Task: estimate the GGA-PBEsol result for barium titanium selenide (Ba3Ti2Se6) (space group I4/mmm, tetragonal) (at the lattice parameters of Ba3Ti2S6).
Answer: density of states within about 0.4 eV of the Fermi level 0.569 states/eV per atom

Task: estimate the GGA-PBEsol result for hafnium titanium niobium nitride (HfTiNbN3) (space group I4mm, tetragonal) (at 3 GPa).
Answer: volume 10.4 Å³/atom

Q: What does HSE06 hybrid DFT give for scandium silicide (ScSi2) (space group Cmcm, orthorhombic)?
A: The volume is 16.6 Å³/atom.
In the lab, ScSi2 (P6/mmm) shows a volume of 15.02 Å³/atom (diffraction).

Task: estimate the PET-MAD-S 1.6 (machine-learned potential) result for Mo2N (space group P-31m) (remark: without LO-TO splitting).
Answer: top optical phonon 621 cm-1

Task: estimate the SCAN result for L10 MnPd (space group P4/mmm, tetragonal) (-2.25% uniaxial strain parallel to [110]).
Answer: net moment 0.00 μB/atom

Q: What does HSE06 hybrid DFT give for chalcopyrite ZnSiP2 (space group I-42d, tetragonal)?
A: The theoretical band gap is 2.02 eV.
As measured, it has a band gap of 2.14 eV (124 K, pseudodirect or indirect, weak, E perpendicular to c, possibly defect-related, absorption).

Task: estimate the r2SCAN meta-GGA result for CsRbC2N2 (space group Pmm2, orthorhombic).
Answer: volume 29.1 Å³/atom

Task: estimate the r2SCAN meta-GGA result for Ca4AsSe2Cl (space group I4/mmm).
Answer: static permittivity 11.9

Task: estimate the MACE-MPA-0 (machine-learned potential) result for Zn2GeSiSb3As (space group P1, triclinic).
Answer: transverse speed of sound in a polycrystal 1.963 km/s and elastic Debye temperature 217.7 K

Q: What does r2SCAN meta-GGA give for Mg2Zn3S3Te2 (space group R3m, rhombohedral) (uniaxial strain ∥ [1-100]: +2%, transverse dimensions constant)?
A: The lowest optical phonon at the zone centre (negative if imaginary) is 29.94 cm⁻¹.

Q: What does GGA-PBEsol give for intermetallic ScNb2Ru3 (space group P4/mmm, tetragonal)?
A: The elastic constant C44 is 76.70 GPa, the Drude plasma energy (mean over directions) is 3.927 eV, the Drude plasma energy (in the basal plane) is 4.439 eV, the Drude plasma energy (along c) is 2.616 eV, the resistivity times mean free path, ρλ (mean over directions) is 12.94 10⁻¹⁶ Ω m² and the resistivity times mean free path, ρλ (in the basal plane) is 10.12 10⁻¹⁶ Ω m².

Q: What does RS-DDH give for Sr2MgN6C6O6 (space group R-3)?
A: The theoretical smallest direct gap is 7.038 eV.